Within hybrid DFT (HSE06), Ba3Ca in Fm-3m is found to have a ΔHf of 0.03 eV per atom.

Within PET-MAD-S 1.6 (machine-learned potential), rhombohedral Al4PBiSb2 in R3m (remark: without LO-TO splitting) is found to have a top zone-centre optical mode of 417 1/cm.

Within PBE0+SOC, Al2GeS in I-42d is found to have a mean atomic volume of 21.9 Å3/atom.

When unstrained SnSe (B29, Pnma) is measured, the band gap is 0.88 eV. NaCl-type tin selenide (uniaxially strained by -4.5% along [111]) was studied in hybrid DFT (HSE06), where its theoretical bandgap energy equals 0.00 eV.

Within DFT (r2SCAN), LaC in I-43m is found to have a ΔHf of 0.50 eV per atom.

tetragonal MgIr4Zn2Ga in P4/mmm was studied in DFT (PBEsol), where its bulk resistivity at room temperature equals 6.9 μΩ·cm.

Within DFT (PBEsol), tetragonal BaRuIrGe2 in I-4m2 is found to have a mean atomic volume of 20.1 Å3/atom.

AlZn3GaSe6 in R3m was studied in r²SCAN+D3(BJ), where its mean atomic volume equals 22.4 Å3/atom.

Within GW (G0W0@HSE06), tetragonal Zn4As2IBr in I-4 (+1.6% biaxial strain parallel to (100), zero out-of-plane strain) is found to have a theoretical bandgap energy of 2.52 eV.

Experiment gives OsB2 (Pmmn) a = 4.684, b = 2.871, c = 4.075 Å (on the paper's own axes). Experiment gives OsB2 (orthorhombic, Pmmn) at ambient pressure a density of 12.83 g/cm³ (theoretical density). orthorhombic osmium diboride (at 3 GPa) was studied in DFT (r2SCAN), where its length of lattice vector a equals 2.866 Å, its b lattice parameter equals 4.671 Å, its cell parameter along the c axis equals 4.064 Å, its D_calc equals 12.93 g/cc, its mean nearest-neighbour distance equals 1.931 Å and its minimum distance from B to its nearest neighbors equals 1.816 Å.

orthorhombic InAl2Sb3 in Imm2 was studied in DFT (PBEsol), where its bulk modulus K equals 50 GPa.

Y2TeSe in R3m (+1.5% uniaxial strain along [11-20], other dimensions held) was studied in BEEF-vdW (remark: doubtful), where its mean magnitude of the group velocity on the Fermi surface equals 2.682 10⁵ m/s.